Simulation summary

Within vdW-DF, rhombohedral PSeCl [R3m] is found to have an average volume per atom of 25.5 Å³ per atom. trigonal diindium selenide (In₂Se) [P3̄m1] was studied in r²SCAN+D3(BJ), where its electronic DOS in a window of about ±0.2 eV centered on the Fermi energy equals 0.290 states/eV per atom and its Fermi velocity averaged over the Fermi surface equals 8.519 10⁵ m/s. Within PBEsol, rhombohedral PtPd₃ [R3̄m] is found to have an electronic DOS in a window of about ±0.2 eV centered on the Fermi energy of 2.032 states/eV per atom and a Fermi velocity averaged over the Fermi surface of 3.048 10⁵ m/s. Within optB88-vdW, monoclinic TaGaSCl₄ [C2] is found to have a mh* (harmonic average over directions) of 0.691 m_0. Within PET-OMAD-S+D3(BJ) (machine-learned potential), monoclinic LaY₃Se₈ [Cm] (remark: doubtful: the cell and its end members may not have kept one structure) is found to have an E_mix (ref. LaSe₂ and YSe₂, both C2/m) of 10.44 meV per atom. tetragonal YTiRu₂ [P4/mmm] was studied in PBEsol, where its ΔEf equals -0.44 eV/atom. tetragonal copper monoxide (CuO) [P4₂/mmc] was studied in r2SCAN, where its average volume per atom equals 10.8 Å³ per atom. Measurements on CuO (C2/c) find a volume of 10.13 Å³/atom (diffraction). Within PBEsol, rhombohedral AgAs₃ [R3̄m] is found to have a ΔEf of 0.15 eV/atom. hexagonal Sc₃NiAl₅ [P6̄2m] was studied in r2SCAN, where its calculated density equals 3.452 g/cm^3, its mean nearest-neighbor separation equals 2.631 Å, its lattice parameter a equals 6.691 Å, its lattice constant c equals 4.076 Å and its d_avg (Sc site to first-shell neighbours) equals 2.719 Å. Within PET-OMAD-S (machine-learned potential), BaCdBiBr [R-3m] is found to have a B0 of 30 GPa. Fe6Co3Ni [Amm2] was studied in EAM (force field), where its G_Hill equals 65.03 GPa, its Young's modulus (Voigt–Reuss–Hill average) equals 173.4 GPa, its largest normal-mode wavenumber at the simulation cell's Brillouin-zone center equals 322.6 1/cm, its Poisson's ratio (Voigt–Reuss–Hill average) equals 0.333, its polycrystalline longitudinal elastic wave velocity vl equals 5.606 km/s and its S-wave velocity of the polycrystalline material equals 2.805 km/s. tetragonal TiPd₃ [I4/mmm] was studied in r2SCAN, where its electronic DOS in a window of about ±0.2 eV centered on the Fermi energy equals 0.463 states/eV per atom, its Fermi velocity averaged over the Fermi surface equals 3.884 10⁵ m/s, its Drude plasma energy ħω_p averaged over directions equals 3.993 eV, its ab-plane unscreened plasma frequency equals 3.764 eV, its free-carrier plasma energy in the c direction equals 4.415 eV and its mean ρ0 × λ over crystal directions equals 16.09 10⁻¹⁶ Ω m². Within r²SCAN+rVV10, tetragonal AgPd [P4/nmm] ((4,4) superlattice) is found to have an average volume per atom of 15.8 Å³ per atom. tetragonal SrFeN [P4/nmm] was studied in PBEsol, where its ΔEf equals -0.21 eV/atom. cubic Sc₂IrCu [Fm3̄m] was studied in r2SCAN, where its lattice parameter a equals 6.453 Å, its calculated density equals 8.544 g/cm^3 and its mean nearest-neighbor separation equals 2.794 Å. rock-salt gallium mononitride [Fm3̄m] ((111) biaxial strain, ε = -3%) was studied in GFN1-xTB (tight binding) (remark: without LO-TO splitting), where its highest Γ-point phonon frequency equals 141 1/cm. In experiments on unstrained GaN (F-43m), the highest zone-centre phonon is 552 cm⁻¹.